Calculations on a (001)-oriented bcc In surface (7.6 Å film) with revPBE yield an electron work function of 3.78 eV. Measurements on In (I4/mmm) find a work function of 4.09 eV (polycrystal, photoelectric effect).
With r²SCAN+D3(BJ), we obtain for a 2D slab of SSeTa (P21/m) (1 layer) an electron work function of 4.95 eV.
With r2SCAN, we obtain for a sheet of C (R-3m) (2 layers) an electron work function of 4.32 eV. When C (graphene, P63/mmc) is measured, the work function is 4.6 eV (monolayer).
With optB88-vdW, we obtain for a (110)-oriented Ta surface (Im-3m) (18.5 Å film) an electron work function of 5.10 eV. Measurements on it find a work function of 4.8 eV (bcc, single crystal, (110) face, thermionic emission).
With rev-vdW-DF2, we obtain for chlorine on the oxygen site in a sheet of BrOV (25% Cl) (remark: doubtful) an electron work function of 5.07 eV.
With vdW-DF, we obtain for the (100) surface of IrCoSi2 (P21) (9.1 Å film) an electron work function of 4.72 eV.
Calculations on a (100)-oriented CaGa surface (Cmcm) (3.9 Å film) with PBEsol yield an electron work function of 2.37 eV.
With PBE, we obtain for a (010) surface slab of RhSi (about 9 Å thick) an electron work function of 4.55 eV.
With PBEsol, we obtain for the (111) surface of PtAg3 (Pm-3m) (4.6 Å film) an electron work function of 5.06 eV.
With AM05, we obtain for the (100) surface of theta-Al2Cu (I4/mcm) (11.9 Å film) an electron work function of 4.18 eV.
With PBE, we obtain for P substituting for Te (site 5 of 6) in a sheet of InSb3Te6 (16.7% P) (remark: doubtful) an electron work function of 5.01 eV.
With r2SCAN, we obtain for the (110) surface of MoCoSi (F-43m) (5.9 Å film) an electron work function of 4.78 eV.
With PBE, we obtain for the (001) surface of Ru2Al3 (I4/mmm) (21.4 Å film) an electron work function of 3.20 eV.
Calculations on a neutral Sb vacancy (site 2 of 4) in a sheet of Ge2Sb4Se3Te5 (28-atom cell) with LDA (remark: doubtful) yield an electron work function of 5.79 eV.
Calculations on a (010)-oriented IrSi2Ti surface (P21/m) (8.0 Å film) with PBEsol yield an electron work function of 4.85 eV.
Calculations on a (100)-oriented rutile-type O2W surface (10.0 Å film) with WC yield an electron work function of 5.77 eV. Experimentally, O2W (P21/c) has a work function of 4.95 eV.
Calculations on a (001)-oriented Mo surface (Im-3m) (11.0 Å film) with WC yield an electron work function of 3.96 eV. Measurements on it find a work function of 4.53 eV (bcc, single crystal, (001) face).
Calculations on a (100)-oriented Cu2Ni surface (Immm) (5.0 Å film) with PBEsol yield an electron work function of 4.60 eV.
Calculations on a neutral bismuth-on-tellurium antisite (site 2 of 6) in a sheet of Bi3SbTe6 (20-atom cell) with PBEsol (remark: doubtful) yield an electron work function of 4.90 eV.
Calculations on a 2D slab of MoNb2S10W2 with PBEsol yield an electron work function of 5.86 eV.
Calculations on the (100) surface of D022 VAl3 (I4/mmm) (7.5 Å film) with PBE yield an electron work function of 4.40 eV.
Calculations on a (001)-oriented PdPtSi2 surface (P21/m) (12.1 Å film) with PBE yield an electron work function of 4.65 eV.
With PBEsol, we obtain for a (100) surface slab of SiTi (about 13 Å thick, with Al for the outermost Si) an electron work function of 3.40 eV.
With PBE+D3(BJ), we obtain for a 2D slab of Se4SnV (C2/m) (2 layers) an electron work function of 5.38 eV.